DFT results

At the GW (G₀W₀@r²SCAN) level, delafossite CuO2Sc (No. 166) (biaxially strained by +1.5% in the (0001) plane) shows a computed energy gap of 3.4 eV. In the lab, unstrained CuO2Sc (3-layer polytype, R-3m) shows an optical gap of 3.88 eV (powder, UV-vis absorption spectra).
According to hybrid DFT (HSE06), Au6BiNi (No. 123) has a computed energy gap of 0.0 eV.